Calculated properties

| Formula | Symmetry | Case | Theory | Remark | Result | measured |
|---|---|---|---|---|---|---|
| trigonal CdHfN₂ | P3m1 | - | hybrid DFT (HSE06) | - | elastic stiffness constant C33 361.2 GPa; elastic stiffness constant C44 31.41 GPa; Poisson's ratio (Voigt–Reuss–Hill average) 0.332; longitudinal wave velocity of the polycrystalline aggregate 5.309 km s⁻¹; polycrystalline transverse sound velocity 2.663 km s⁻¹; θ_D^el 372.4 K | - |
| tetragonal Ba₂ZrS₂Te₂ | I4/mmm | -3% uniaxial strain along [001] | DFT-PBEsol | - | calculated band-gap energy 0.00 eV | - |
| trigonal MgZrN₂ | P3m1 | - | vdW-DF3-opt1 | - | hole conductivity effective mass (directional harmonic mean) 0.558 mₑ | - |
| tetragonal Mn₂Pt₁₀AsP | I4/mmm | spins ferromagnetic | DFT (LDA) | doubtful: it includes the strain energy of another functional's geometry | E_f -0.26 eV atom⁻¹ | - |
| trigonal Ca₂Au₂AsSb | P3m1 | +3% biaxial strain in the (0001) plane | MN15-L | - | DOS within ~0.2 eV of E_F 0.082 states/eV per atom | - |
| orthorhombic CoPd | Pmma | -3% biaxial strain in the (001) plane | DFT-PBEsol | - | magnetic moment per atom 1.11 μB/atom | unstrained CoPd (phase not stated): saturation moment per atom 1.16 μB |
| monoclinic Ru₂Hf₂C₃ | C2/m | - | PET-OMat-S (machine-learned potential) | - | E_f -0.40 eV atom⁻¹ | - |
| rhombohedral Rh₂NiAl₄ | R3̄m | -4.5% biaxial strain in the (0001) plane | DFT (LDA) | - | DOS within ~0.2 eV of E_F 0.260 states/eV per atom | - |
| rhombohedral PtCo₂Ni₂Si₁₀ | R3m | at 3 GPa | MGGAC | - | DOS within ~0.4 eV of E_F 0.177 states/eV per atom | - |
| C2H6Mg | P21/c | - | HSE06+D3(BJ) | - | calculated smallest direct gap 4.916 eV; hole conductivity effective mass (directional harmonic mean) 1.979 mₑ | - |
| rhombohedral Ti₃Co₄Pt | R3̄m | - | DFT (LDA) | - | DOS within ~0.2 eV of E_F 0.746 states/eV per atom | - |
| elpasolite Cs₂KCoF₆ | - | - | DFT (r2SCAN) | - | average volume per atom 18.1 Å3/atom | - |
| rhombohedral HfSiC₂ | R3m | - | DFT-PBEsol | - | optical transition energy (median) 4.030 eV | - |
| orthorhombic Mn₂Rh₄NiPd | Cmmm | - | DFT (r2SCAN) | - | DOS within ~0.2 eV of E_F 1.159 states/eV per atom; spin polarization ratio near the Fermi energy 29.71 %; maximum atom-resolved spin moment 3.610 μ_B | - |
| BiSe2 | R-3m | - | vdW-DF-cx | - | DOS within ~0.2 eV of E_F 0.887 states/eV per atom | - |
| tetragonal zinc tin antimonide (ZnSnSb₂) | I4̄2d | -2% biaxial strain in the (110) plane | hybrid DFT (HSE06) | - | calculated band-gap energy 0.52 eV | unstrained ZnSnSb2 (I-42d): band gap 0.4 eV |